Simulation summary

With GGA-PBEsol, we obtain for NaTmS2 (No. 166) a volume of 21.6 Å³/atom. Measurements on it find a volume of 21.88 Å³/atom (293 K, diffraction). With r²SCAN, we obtain for MnCoFe6Pd2Ni2 (No. 6) (SL with (m, n) = (2, 2)) a density of states within about 0.4 eV of the Fermi level of 0.727 states/eV per atom, a spin polarisation near the Fermi level of -61.48 % and a largest spin moment on one atom of 3.340 μB. Calculations on ordered Si0.5Ge0.5 (No. 4) (SL with (m, n) = (2, 2)) with GFN1-xTB (tight binding) yield a volume of 21.3 Å³/atom. Calculations on BaPbTi2S6 (P4/mmm) (2 + 2 superlattice) with PET-MAD-S 1.6 (machine-learned potential) yield a volume of 22.0 Å³/atom. Calculations on InAu2Bi (Amm2) with BEEF-vdW yield a formation energy of -0.10 eV/atom. With GGA-PBEsol, we obtain for A15 Ta3Au (No. 223) a density of states within about 0.4 eV of the Fermi level of 1.104 states/eV per atom. Calculations on GePbC (No. 109) with LDA (remark: doubtful: it includes the strain energy of another functional's geometry) yield a formation energy of 1.01 eV/atom. With r²SCAN, we obtain for RhSbS (P213) a formation energy of -0.69 eV/atom. Calculations on Cs2PdBiSb (No. 38) (SL with (m, n) = (1, 1)) with r²SCAN yield a formation energy of -0.57 eV/atom. With PET-OMAD-S (machine-learned potential), we obtain for CsKCAs2 (No. 8) (SL with (m, n) = (3, 3)) a formation energy of 0.07 eV/atom. With r²SCAN+D3(BJ), we obtain for Cs2LuScTe4 (No. 166) (SL with (m, n) = (1, 1)) a hole mass (harmonic mean over directions) of 0.333 m_e. With TPSS, we obtain for hcp In a calculated band gap of 0.00 eV. In experiments on In (phase not stated), the band gap is 0 eV (a metal, no gap). With r²SCAN, we obtain for Y3ZrIr2Rh2 (P4/mmm) (4 + 4 superlattice) a density of 10.12 g/cm³, a mean distance to the nearest neighbour of 2.885 Å, a lattice constant a of 3.327 Å, a lattice constant c of 28.11 Å, a mean distance from Rh to its 8 nearest neighbours of 2.936 Å and a mean distance from Ir to its 8 nearest neighbours of 2.942 Å. Calculations on Hf3Zr3MnInBi (No. 174) (SL with (m, n) = (1, 1)) with GGA-PBEsol yield a density of states within about 0.4 eV of the Fermi level of 0.966 states/eV per atom. With r²SCAN, we obtain for Al3Ga3N3P2As (No. 6) (SL with (m, n) = (1, 1)) a formation energy of -0.63 eV/atom. With HSE, we obtain for MgGeSb2 (No. 122) a density of 4.515 g/cm³, a mean distance to the nearest neighbour of 2.692 Å, a lattice constant a of 6.418 Å, a lattice constant c of 12.16 Å and a mean distance from Sb to its 4 nearest neighbours of 2.733 Å. Calculations on LiBS2 (No. 122) with DSH yield a calculated band gap of 3.88 eV. Calculations on ordered PdAl0.5Ga0.5 (No. 123) (SL with (m, n) = (1, 1)) with TM yield a volume of 14.3 Å³/atom. Calculations on InBiTeSe (No. 156) (SL with (m, n) = (3, 3)) with GGA-PBEsol yield a bulk modulus of 40 GPa. With HSE03, we obtain for Sr2Ag4ZnGe3 (No. 115) a density of states within about 0.4 eV of the Fermi level of 0.398 states/eV per atom. Calculations on Nb2B3 (No. 63) with LAK (remark: doubtful: it includes the strain energy of another functional's geometry) yield a formation energy of -0.80 eV/atom. Calculations on NbMoAs4 (P2/c) (2 + 2 superlattice) with GGA-PBEsol yield a volume of 17.2 Å³/atom. Calculations on AmI3 (P63/m) with HSE yield a largest spin moment on one atom of 6.014 μB. With HSE, we obtain for LaTaO4 (No. 13) a calculated band gap of 5.53 eV. With PET-MAD-S 1.6 (machine-learned potential), we obtain for CVMo (P-3m1) (2 + 2 superlattice) an elastic constant C44 of 66.59 GPa, a Poisson's ratio (Hill average) of 0.300, a longitudinal speed of sound in a polycrystal of 7.051 km/s, a transverse speed of sound in a polycrystal of 3.768 km/s and an elastic Debye temperature of 553.0 K. With r²SCAN, we obtain for Ba2SrMgS4 (No. 10) a calculated band gap of 2.44 eV. Calculations on HfZrTi2Ge8 (Pmm2) (2 + 2 superlattice) with GGA-PBEsol (remark: doubtful: the k-mesh, or the interpolation on it, may be too coarse) yield a density of states within about 0.4 eV of the Fermi level of 0.338 states/eV per atom. Calculations on NiRuAl3 (No. 65) (SL with (m, n) = (1, 1)) with HSE03 yield a volume of 13.1 Å³/atom. Calculations on AlNbO4 (No. 227) with MS2 yield a mean electron effective mass of 1.95 m_e. Calculations on SnGeO4 (Cmmm) with r²SCAN yield an onset of strong absorption (10 per μm) of 4.282 eV, a reflectance at 589 nm of 12.00 %, a refractive index at 589 nm of 2.060, an extinction coefficient at 589 nm of 0.001, a refractive index at 193 nm of 2.269 and an extinction coefficient at 193 nm of 0.409. With optPBE-vdW, we obtain for MoCoIr2 (No. 123) a volume of 13.9 Å³/atom. With LDA, we obtain for zinc-blende GaN (No. 216) a volume of 11.1 Å³/atom. When GaN (P63mc) is measured, the volume is 11.52 Å³/atom (diffraction).